{"compound": "monoclinic CdFe2O6Sr3", "space_group": "C2/m", "method": "r²SCAN", "net moment [μB/atom]": 0.63}
{"compound": "HgIn2", "space_group": "I4/mmm", "system": "(100) surface, 8.6 Å film", "method": "GGA-PBEsol", "density of states within about 0.2 eV of the Fermi level [states/eV per atom]": 0.435}
{"compound": "CdI2-type PdTe2", "method": "revPBE", "remark": "doubtful", "mean Fermi velocity [10⁵ m/s]": 6.018}
{"compound": "hexagonal S4VW", "space_group": "P-6m2", "system": "Li(i)^× defect, 24-atom supercell", "method": "r2SCAN+D3(BJ)", "spin polarisation near the Fermi level [%]": -71.23, "net spin moment of the cell [μB]": 2.959, "largest spin moment on one atom [μB]": 0.757}
{"compound": "orthorhombic AsGeSe", "space_group": "Pnna", "system": "sheet, 3-layer-thick film", "method": "PBE+D3(BJ)", "ionization energy [eV]": 5.52}
{"compound": "orthorhombic ordered Ta0.5Nb0.5", "space_group": "Cmmm", "system": "(0 1 0) facet, film thickness 9.3 Å", "method": "SevenNet-0 (machine-learned potential)", "surface energy [J/m2]": 2.36}
{"compound": "trigonal C3GeSi3Sn", "space_group": "P3m1", "system": "V(C)^× defect (site 1 of 3), biaxially strained by -1.5% in the (0001) plane (ordered-cell indices), supercell of 32 atoms", "method": "GGA-PBEsol", "mean outward shift of the defect site's first shell of neighbours [Å]": -0.272, "largest shift of a host atom [Å]": 1.273}
{"compound": "NTi", "system": "(1 1 0) facet, film thickness 4.5 Å", "method": "GGA-PBE", "density of states within about 0.2 eV of the Fermi level [states/eV per atom]": 0.525}
{"compound": "rock-salt PbTe", "space_group": "Fm-3m", "method": "GGA-PBEsol", "volume [Å³/atom]": 33.3, "lab value": "volume 33.90 Å³/atom (diffraction)"}
{"compound": "triclinic Hf2N8Si3Zr", "space_group": "P1", "system": "V(N)^× defect (site 8 of 8), 28 atoms per supercell, pure elements as reference", "method": "r²SCAN", "remark": "doubtful: it includes the strain energy of another functional's geometry", "defect formation energy [eV]": 3.40}
{"compound": "PtTe", "space_group": "R-3m", "system": "sheet, 1 layer", "method": "DFT-LDA", "remark": "doubtful: it includes the strain energy of another functional's geometry", "energy of formation [eV/atom]": -0.21}
{"compound": "rhombohedral CNTi2", "space_group": "R-3m", "method": "r²SCAN", "density of states within about 0.4 eV of the Fermi level [states/eV per atom]": 0.317}
{"compound": "monoclinic GePd3Si2TaTi2", "space_group": "Pm", "method": "GGA-PBEsol", "density of states within about 0.4 eV of the Fermi level [states/eV per atom]": 0.580, "energy of mixing from Ti2TaPd3Ge3 and Ti2TaPd3Si3 in the Amm2 structure [meV/atom]": -3.978}
{"compound": "monoclinic NbS4Sc", "space_group": "P2/m", "system": "sheet, 3-layer-thick film", "method": "optB88-vdW", "cleavage energy [J/m2]": 0.48}
{"compound": "monoclinic MgO6SnZn4", "space_group": "Cm", "method": "GGA-PBE", "density [g/cm³]": 5.220, "mean distance to the nearest neighbour [Å]": 2.005, "lattice constant a [Å]": 12.29, "lattice constant b [Å]": 3.362, "lattice constant c [Å]": 8.114, "β of the conventional cell [°]": 108.2}
{"compound": "YAlO3", "system": "(11-20) film, about 8 Å thick (on the ordered crystal's own axes)", "method": "GGA-PBE", "electron affinity [eV]": 2.41}
{"compound": "cubic Cs3FTe", "space_group": "Pm-3m", "system": "As(Te) defect, 1/7 substitution", "method": "HSE06@PBE", "net spin moment of the cell [μB]": 1, "largest spin moment on one atom [μB]": 0.249}
{"compound": "trigonal BGaN2", "space_group": "P3m1", "method": "vdW-DF-cx", "calculated smallest direct gap [eV]": 3.506}
{"compound": "AlAs", "system": "(110) film, approx. thickness 14 Å, P instead of the outermost As", "method": "revTPSS", "electron affinity [eV]": 4.54}
{"compound": "tetragonal Co4Fe7Ni3", "space_group": "P4/mmm", "method": "PBE+rVV10L", "density of states within about 0.4 eV of the Fermi level [states/eV per atom]": 0.958, "spin polarisation near the Fermi level [%]": -63.51, "largest spin moment on one atom [μB]": 2.769}
{"compound": "tetragonal Cu2S4SnZn", "space_group": "I-42m", "system": "Ga(Sn) defect, 1/4 substitution", "method": "GGA-PBEsol", "lattice constant a [Å]": 5.341, "lattice constant c [Å]": 10.77, "change in volume per atom [%]": -1.534}
{"compound": "InGaNAs", "space_group": "P3m1", "system": "(11-20) surface, 7.1 Å film", "method": "GGA-PBE", "electron affinity [eV]": 4.26}
{"compound": "ThMn2Ge2", "space_group": "I4/mmm", "system": "(100) surface, 4.0 Å film", "method": "SevenNet-l3i5 (machine-learned potential)", "surface energy [J/m2]": 1.60}
{"compound": "WMo3Te4SSe3", "space_group": "Pm", "method": "rev-vdW-DF2", "volume [Å³/atom]": 23.0}
{"compound": "NaCl-type BaSe", "system": "(1 1 0) facet, film thickness 9.3 Å", "method": "r²SCAN", "surface energy [J/m2]": 0.66}
{"compound": "C15b Laves phase Cu4MgSn", "method": "r²SCAN", "lattice constant a [Å]": 6.992, "lab value": "a = 7.042 Å"}
{"compound": "tetragonal HfO8Si2Zr", "space_group": "I-4m2", "system": "Al(Si) defect (site 2 of 2), 1/6 substitution", "method": "GGA-PBEsol", "substitution energy [eV]": 2.86}
{"compound": "t-O2Zr", "system": "In(Zr) defect, 1/8 substitution", "method": "GGA-PBEsol", "remark": "doubtful: it includes the strain energy of another functional's geometry", "substitution energy [eV]": 7.98}
{"compound": "CdHgS2", "space_group": "P3m1", "system": "(11-20) surface, 8.3 Å film", "method": "HSE", "calculated smallest direct gap [eV]": 2.334}
{"compound": "B2 RuZr", "system": "(1 1 0) facet, film thickness 6.9 Å", "method": "GGA-PBEsol", "density of states within about 0.2 eV of the Fermi level [states/eV per atom]": 0.823}
{"compound": "B1 INa", "method": "GGA-PBE", "volume [Å³/atom]": 34.8, "lab value": "volume 33.90 Å³/atom (diffraction)"}
{"compound": "rhombohedral BiLiO3", "space_group": "R-3c", "method": "HSE06@PBE", "calculated gap between filled and empty levels [eV]": 1.495}